crystal  space group  system  method  remark  result  measured
CrPd₁₄Te  P4/mmm  neutral Pd vacancy (V_Pd) (site 1 of 5), 32 atoms/cell  r2SCAN meta-GGA  -  mean density of states in a window of roughly ±0.4 eV centred on E_F 1.141 states/eV per atom; spin polarization P close to the Fermi level 23.80 %; maximum local spin moment 3.548 Bohr magnetons  -
Zr₂TiSe₃Te₃  P3m1  -  SOGGA  doubtful  mean density of states in a window of roughly ±0.4 eV centred on E_F 0.342 states/eV per atom  -
Mo₂Si  I4/mcm  -  vdW-DF2  -  mean density of states in a window of roughly ±0.4 eV centred on E_F 0.758 states/eV per atom  -
ScMnSi  P4/nmm  -  r2SCAN meta-GGA  -  mean density of states in a window of roughly ±0.4 eV centred on E_F 0.621 states/eV per atom; spin polarization P close to the Fermi level -9.67 %; isotropic shear modulus μ (Hill approximation) 77.39 GPa; Young's modulus (Voigt–Reuss–Hill average) 190.1 GPa; single-crystal elastic constant C11 190.0 GPa; single-crystal elastic constant C12 99.63 GPa  -
TiNbSn₄  I4/mcm  -  r²SCAN+rVV10  -  mean density of states in a window of roughly ±0.4 eV centred on E_F 0.578 states/eV per atom  -
VCuZn₆  P4/mmm  neutral vanadium vacancy (Vac_V), 32 atoms/cell  DFT (PBEsol)  -  mean density of states in a window of roughly ±0.4 eV centred on E_F 0.398 states/eV per atom; spin polarization P close to the Fermi level 8.17 %; net spin magnetization integrated over the cell 1.256 Bohr magnetons; maximum local spin moment 0.625 Bohr magnetons  -
Zn₂Pt₁₉Ag₁₅  P1  pair in the close arrangement  r²SCAN+SOC  -  mean density of states in a window of roughly ±0.4 eV centred on E_F 0.638 states/eV per atom  -
Ti₃GaC  Cmmm  neutral antisite Ti on the Ga sublattice (Ti_Ga), 30 atoms/cell  r²SCAN+D3(BJ)  -  mean density of states in a window of roughly ±0.4 eV centred on E_F 0.647 states/eV per atom  -
Hf2WTiC4  R3m  P substituting for C (next to 3 Hf and 3 W), 1 in 16  r2SCAN meta-GGA  -  mean density of states in a window of roughly ±0.4 eV centred on E_F 0.177 states/eV per atom  -
Y₆In₂N  Fm-3m  Ge-for-In substitution (Ge_In), 1 of 8 replaced  r2SCAN meta-GGA  -  mean density of states in a window of roughly ±0.4 eV centred on E_F 0.762 states/eV per atom  -
Y2NiGe6  Pm  Hf substituting for Y (10-fold site), 1 in 8  vdW-DF3-opt2  -  mean density of states in a window of roughly ±0.4 eV centred on E_F 0.275 states/eV per atom  -
ZrMnRh₂  Fm-3m  neutral Zr vacancy (V_Zr), 32 atoms/cell  DFT (PBEsol)  -  mean density of states in a window of roughly ±0.4 eV centred on E_F 0.477 states/eV per atom; spin polarization P close to the Fermi level 20.65 %; net spin magnetization integrated over the cell 37.59 Bohr magnetons; maximum local spin moment 3.903 Bohr magnetons  -
ordered AlAs₀.₅Sb₀.₅  Amm2  -  TASK  -  mean density of states in a window of roughly ±0.4 eV centred on E_F 0.298 states/eV per atom  -
In₇AlPSb₇  Pm  Hg-for-In substitution (Hg_In) (site 6 of 7), 14.3% Hg doping  HSE06 hybrid DFT  -  mean density of states in a window of roughly ±0.4 eV centred on E_F 0.322 states/eV per atom  -
NbW₃Al₂N₆  R3  C-for-N substitution (C_N) (site 3 of 4), 16.7% C doping  DFT (PBEsol)  -  mean density of states in a window of roughly ±0.4 eV centred on E_F 0.379 states/eV per atom  -
tetragonal Fe2B  I4/mcm  -  r²SCAN+rVV10  -  mean density of states in a window of roughly ±0.4 eV centred on E_F 0.462 states/eV per atom; spin polarization P close to the Fermi level -44.22 %; maximum local spin moment 2.495 Bohr magnetons  ordered moment = 1.9 μB (tetragonal CuAl2-type, for Fe)